{"compound": "Ti2NbHf3C6", "space_group": "C2/m, no. 12", "method": "PET-MAD-S 1.6 (machine-learned potential)", "remark": "without LO-TO splitting", "top zone-centre optical mode [cm⁻¹]": 702}
{"compound": "GeSi11", "space_group": "Pmm2, no. 25", "system": "+2% uniaxial strain parallel to [010]", "method": "Tersoff (force field)", "average volume per atom [Å³ per atom]": 20.4}
{"compound": "ZrSrO2Te", "space_group": "P4/mmm, no. 123", "method": "DFT (LDA)", "remark": "doubtful", "hole effective mass mh* harmonically averaged over directions [m_0]": 1.723}
{"compound": "SnSeTe", "system": "ultrathin sheet, strained +2.4% along both in-plane axes", "method": "DFT-r2SCAN", "lowest optical phonon frequency at Γ (imaginary shown as negative) [cm⁻¹]": 86.00}
{"compound": "Bi3LaO8", "space_group": "Cm, no. 8", "method": "HSE06@PBE", "calculated band gap [eV]": 1.69}
{"compound": "MoWS2Se2", "space_group": "P-6m2, no. 187", "system": "biaxially strained by +1.5% in the (0001) plane", "measured": "MoWS2Se2 (alloy, P63/mmc): optical gap 1.74 eV (nanostructure, UV-Vis absorbance)", "method": "HSE06@PBE", "calculated smallest valence-to-conduction band gap at the same k-point [eV]": 1.036}
{"compound": "Al2CuNiRu", "space_group": "I4mm, no. 107", "method": "DFT-PBE", "E_f [eV/atom]": -0.29}
{"compound": "yttrium monoaluminate", "space_group": "R3m, no. 160", "method": "DFT-PBEsol", "remark": "without LO-TO splitting", "top zone-centre optical mode [cm⁻¹]": 674}